[TM] Ba2MgS2I2(100) slab [I4/mmm, #139], d_slab = 7.4 Å (remark: doubtful: it includes the strain energy of another functional's geometry): surface energy = 0.55 J/m²
[HSE06] Sc2TeSe [P63/mmc, #194], iodine at the tellurium position, 1 out of 8: substitution energy = 1.35 eV
[r2SCAN] MgAu6In [P-6m2, #187] (remark: doubtful): density of states within about 0.4 eV of the Fermi level = 0.319 states/eV per atom
[PBEsol] α-Ta2C [P-3m1, #164], chlorine at the carbon position, 25% Cl substitution: density of states within about 0.4 eV of the Fermi level = 0.450 states/eV per atom
[vdW-DF3-opt1] YRhPtSi2 [Cmme, #67]: density of states within about 0.4 eV of the Fermi level = 0.368 states/eV per atom
[LDA] Hf2O [Pnnm, #58], nitrogen at the oxygen position, 1 out of 8: density of states within about 0.4 eV of the Fermi level = 0.418 states/eV per atom
[HSE06] Mn4GeS8 [R-3m, #166], neutral interstitial germanium, 26-atom simulation cell, with respect to the elemental phases (remark: doubtful: it includes the strain energy of another functional's geometry): formation energy = -0.56 eV
[HSE06] Sc3Ru2IrAl3(10-10) slab [P-62m, #189], d_slab = 17.6 Å: work function = 3.35 eV
[r2SCAN] Zr2FePd9 [P4/mmm, #123], neutral carbon interstitial defect, calculated in a cell of 24 atoms: largest shift of a host atom = 0.130 Å
[PBEsol] Sr3Cu2O5(010) slab [Immm, #71], d_slab = 5.9 Å: surface energy = 1.06 J/m²
[HSEsol] Ba2Sr3Pd(100) slab [Immm, #71], d_slab = 6.6 Å (remark: doubtful: it includes the strain energy of another functional's geometry): surface energy = 0.47 J/m²
[r²SCAN-L] A-type Ho2O3 (remark: not the ground state): volume = 13.5 Å³ per atom; vs measured: Ho2O3 (Ia-3): volume 14.91 Å³/atom (diffraction)
[r²SCAN+SOC] HfRh2Zn [Fm-3m, #225], neutral antisite rhodium on the hafnium sublattice, calculated in a cell of 32 atoms: density of states within about 0.4 eV of the Fermi level = 0.342 states/eV per atom
[PBEsol] KNa2Sb(110) slab [Fm-3m, #225], d_slab = 13.6 Å: surface energy = 0.39 J/m²
[PET-MAD-S 1.6 (machine-learned potential)] Pb2SnSeTe2 [P3m1], (11-20) surface, 6.7 Å film: surface energy = 0.44 J/m²
[r²SCAN+rVV10] Ba2ScTaO6 [P4/mmm, #123], neutral antisite scandium on the tantalum sublattice, calculated in a cell of 40 atoms: net spin moment of the cell = 2 μB, largest spin moment on one atom = 0.200 μB
[HSEsol] NbVB [I4/mmm], neutral N interstitial, 30-atom cell: density of states within about 0.4 eV of the Fermi level = 0.274 states/eV per atom
[PBEsol] Zn4SiGe3O12 [R3]: formation energy = -1.72 eV per atom
[r2SCAN] Cr3HfTi2N6 [P3m1], Ni substituting for Cr (site 1 of 3), 1 in 12 (remark: doubtful: two programs disagree under PBEsol): substitution energy = 1.83 eV
[r2SCAN] Pd3Se2 [R32], (0001) surface, 13.0 Å film: density of states within about 0.2 eV of the Fermi level = 0.649 states/eV per atom
[PBEsol] Sr2ZnGeN(010) slab [P21/m, #11], d_slab = 9.4 Å: density of states within about 0.2 eV of the Fermi level = 0.706 states/eV per atom
[PBEsol] Pt7SnSb2 [I4/mmm, #139] (remark: without LO-TO splitting): highest zone-center phonon = 214 cm⁻¹
[PBEsol] Mg3Sc3CuGe2 [P31m], Sb substituting for Ge, 1 in 6: substitution energy = 0.16 eV
[HSE06] ScPt9Sn2 [P4/mmm, #123], neutral vacant platinum site (site 3 of 4), calculated in a cell of 24 atoms: density of states within about 0.4 eV of the Fermi level = 0.397 states/eV per atom